First-principles data

formula & symmetry & system & method & remark & result & measured \\
\hline
Cu$_2$CaO$_3$ & Pmmn & -1% equibiaxial strain in (001) & PBEsol & - & volume 12.0 Å³/atom & - \\
MnAg$_2$SeO$_6$ & R3 & using the Ag$_2$MnTeO$_6$ cell parameters & LAK & - & magnetic moment 0.30 μB/atom & - \\
1T-silicon ditelluride & P$\bar{3}$m1 & - & TPSS & doubtful: it includes the strain energy of another functional's geometry & formation energy 0.05 eV/atom & - \\
hafnium germanate & Pmmn & using the HfTiO$_4$ cell parameters & PBEsol & - & electron effective mass 0.24 m_e & - \\
C$_{12}$H$_{12}$I$_4$CuN$_2$ & P$\bar{1}$ & - & r2SCAN+D3(BJ) & - & formation energy -0.15 eV/atom & - \\
Ca2SnTe3 & P-3m1 & - & GW (G0W0 from r2SCAN) & - & theoretical band gap 2.02 eV & - \\
Cu$_4$P$_2$BrCl & I$\bar{4}$ & - & MACE-MPA-0 (machine-learned potential) & - & volume 20.5 Å³/atom & - \\
Pd$_4$FeSc$_5$ & P4/mmm & - & SevenNet-l3i5 (machine-learned potential) & - & elastic constant C44 11.63 GPa; Poisson's ratio (Hill average) 0.430; longitudinal speed of sound in a polycrystal 4.558 km/s; transverse speed of sound in a polycrystal 1.600 km/s; elastic Debye temperature 208.1 K & - \\
LaIrPtSi2 & P4/nmm & - & SevenNet-l3i5 (machine-learned potential) & - & elastic constant C44 58.06 GPa; Poisson's ratio (Hill average) 0.348; longitudinal speed of sound in a polycrystal 4.481 km/s; transverse speed of sound in a polycrystal 2.166 km/s; elastic Debye temperature 276.1 K & - \\
A-type lanthanum oxide & - & shear strain of +5.4% between the [11$\bar{2}$0] and [1$\bar{1}$00] directions & r2SCANh & - & theoretical band gap 4.99 eV & unstrained La2O3 (P-3m1): band gap = 6.0 eV (approximate) \\
BiIn$_5$Se$_4$ & Immm & - & r²SCAN & - & bulk modulus 52 GPa & - \\
Pb$_2$HfSrO$_6$ & F$\bar{4}$3m & - & AM05 & - & volume 14.5 Å³/atom & - \\
Ge$_3$Sn$_2$SeTe$_4$ & Imm2 & +1% equibiaxial strain in (001) & SevenNet-l3i5 (machine-learned potential) & - & volume 29.8 Å³/atom & - \\
Ir$_6$NbTa & P$\bar{6}$m2 & +1.5% equibiaxial strain in (0001) & r²SCAN & - & lattice constant a 5.633 Å; lattice constant c 4.426 Å; density 19.49 g/cm³; mean distance to the nearest neighbour 2.739 Å; shortest distance from Ir to its first shell of neighbours 2.732 Å; longest distance from Ir to its first shell of neighbours 2.862 Å & - \\
PbNb$_3$O$_6$ & P6$_3$22 & - & MACE-MPA-0 (machine-learned potential) & - & lowest optical phonon at the zone centre (negative if imaginary) 31.61 cm⁻¹ & - \\
face-centered cubic argon & - & under an applied pressure of 6 GPa & LDA & doubtful: the pseudopotential, basis or grid may have caused an error & volume 21.9 Å³/atom & - \\
Al$_6$Zn$_2$Sc$_3$Hf & R3m & - & PET-OMat-S (machine-learned potential) & - & volume 17.6 Å³/atom & - \\
CoCsS$_2$ & Immm & -0.75% equibiaxial strain in (100) & PBEsol & - & magnetic moment 0.14 μB/atom & - \\
Zn$_4$CuPt$_5$ & P4/mmm & - & PBEsol & - & volume 13.8 Å³/atom & - \\
Ba3Ag3Cd2GaGe6 & F222 & - & PBEsol & - & density of states within about 0.4 eV of the Fermi level 0.274 states/eV per atom & - \\
C$_7$H$_3$F$_2$N & P2$_1$/m & under an applied pressure of 2 GPa & rVV10 & - & volume 10.1 Å³/atom & C7H3F2N (P21/m) at ambient pressure: volume = 11.80 Å³/atom (172 K, diffraction) \\
AlAsO4 & C2221 & on the lattice of GaAsO4 & PBEsol & - & bulk modulus 14 GPa & unstrained AlAsO4 (low-quartz type, P3121): bulk modulus = 36 GPa (single crystal, single-crystal X-ray diffraction in diamond-anvil cell) \\
lead carbonate & Pmmn & under an applied pressure of 2 GPa & TASK & - & theoretical band gap 4.62 eV & PbCO3 (Pnma) at ambient pressure: band gap = 4.4 eV \\
CuPd & R$\bar{3}$m & under an applied pressure of 9 GPa & r2SCAN-L & - & reflectance at 589 nm 66.08 %; refractive index at 589 nm 2.137; extinction coefficient at 589 nm 3.919; refractive index at 193 nm 1.106; extinction coefficient at 193 nm 1.646 & - \\
purple plague (AuAl2) & Fm-3m & - & r2SCAN+D4 & without LO-TO splitting & highest zone-center phonon 272 cm-1 & - \\
CsYHgSe3 & Cmcm & - & HSE06 & - & theoretical smallest direct gap 2.372 eV & band gap = 2.54 eV (orthorhombic, single crystal, (001) face, measured on (001) crystal face) \\
Ti$_2$NbZrSi$_4$ & Pmmm & - & optB88-vdW & - & density of states within about 0.2 eV of the Fermi level 0.556 states/eV per atom & - \\
NbTaK$_2$O$_6$ & R3m & - & evGW@r2SCAN & - & theoretical band gap 4.12 eV & KTa0.5Nb0.5O3 (alloy): band gap = 3.6 eV \\
Ru$_7$Ta & Fm$\bar{3}$m & - & revTPSS & - & density of states within about 0.2 eV of the Fermi level 0.938 states/eV per atom & - \\
Sn$_2$Ca$_4$S$_3$O$_5$ & Pm & -1% equibiaxial strain in (001) & PBE0-1/3 & - & theoretical band gap 3.23 eV & - \\
Li2ThBi2 & P-3m1 & - & r2SCAN+rVV10 & - & electron effective mass 0.42 m_e & - \\
orthorhombic SnPd & - & uniaxial strain ∥ [010]: +1.6% & PBEsol & - & volume 19.0 Å³/atom & unstrained SnPd (Pnma): volume = 18.74 Å³/atom (diffraction) \\